Calculated properties

[r²SCAN+D3(BJ)] CuSe (P4/nmm), -2.25% uniaxial strain along [100]: density of states within about 0.2 eV of the Fermi level = 0.670 states/eV per atom, mean Fermi velocity = 4.665 10⁵ m/s, energy relative to the unstrained cell = 1.952 meV/atom, uniaxial stress, positive in tension = -1.462 GPa
[r2SCAN] 14H-carborundum (P3m1, #156), biaxial ε_∥ = +1%, (10-10) plane: hole mass (harmonic mean over directions) = 0.645 m_e, energy relative to the unstrained cell = 3.588 meV/atom, mean in-plane stress, positive in tension = 5.575 GPa [expt.: unstrained SiC (alpha, wurtzite, P63mc): hole mass 1 m_e (300 K)]
[LDA] MoSeTe (P-3m1), -3.6% biaxial strain in the (0001) plane: volume = 20 Å³/atom
[PBE] cubic cadmium monosulfide (F-43m, #216): Poisson's ratio (Hill average) = 0.355, longitudinal speed of sound in a polycrystal = 4.093 km/s, transverse speed of sound in a polycrystal = 1.943 km/s, elastic Debye temperature = 219.4 K [expt.: CdS (P63mc): Poisson's ratio 0.38, transverse speed of sound 1.8 km/s (300 K), Debye temperature 210 K (300 K); CdS (wurtzite, P63mc): longitudinal speed of sound 4.24 km/s]
[PBE] monoclinic Nb2S5 (C2, #5): density = 3.050 g/cm³, mean distance to the nearest neighbour = 2.296 Å, lattice constant a = 10.35 Å, lattice constant b = 6.636 Å, lattice constant c = 7.270 Å, β of the conventional cell = 131.0 °
[r²SCAN+D3(BJ)] tetragonal YSc2InN4 (I-4m2, #119), biaxial ε_∥ = +1.5%, (001) plane: energy relative to the unstrained cell = 6.323 meV/atom, mean in-plane stress, positive in tension = 5.246 GPa
[PBEsol] orthorhombic In2Ga3P2As3 (Imm2, #44) (remark: doubtful: the gap is so narrow that the bands may be inverted): electron effective mass = 0.03 m_e
[PBE] sulvanite copper tantalum telluride (remark: without LO-TO splitting): highest zone-center phonon = 217 cm-1
[r²SCAN+D3(BJ)] trigonal Al3P2As (P3m1, #156): elastic constant C13 = 44.68 GPa, elastic constant C33 = 173.6 GPa, elastic constant C44 = 43.58 GPa
[RPBE] Mn4ZnO8 (C2/m): largest spin moment on one atom = 3.801 μB
[LDA] trigonal AlVC2 (P3m1, #156), biaxial ε_∥ = -2%, (0001) plane: density of states within about 0.2 eV of the Fermi level = 0.253 states/eV per atom
[PBEsol] HfGe2TiO8 (C2/m): electron effective mass = 0.47 m_e
[HSE06@PBE] HgZn3S4 (P3m1), +0.75% biaxial strain in the (0001) plane: calculated band gap = 1.7 eV
[SevenNet-0 (machine-learned potential)] MgZnS2 (P4/mmm), on the lattice of MgZnSe2: elastic constant C11 = 77.92 GPa, elastic constant C12 = -1.44 GPa, elastic constant C13 = 40.47 GPa, elastic constant C33 = 38.51 GPa, elastic constant C44 = 39.44 GPa
[PBE] rhombohedral InGa2P3 (R3, #146), at a pressure of 4.5 GPa: volume = 21 Å³/atom
[PBE] MnP-type iron monoarsenide (Pnma, #62): lattice constant a = 5.483 Å, lattice constant b = 3.289 Å, lattice constant c = 6.056 Å, density = 7.954 g/cm³, mean distance to the nearest neighbour = 2.344 Å [expt.: a = 5.442, b = 3.373, c = 6.028 Å (orthorhombic MnP-type, 300 K, Pnma setting, diffraction, on the paper's own axes), density 7.83 g/cm³ (298 K)]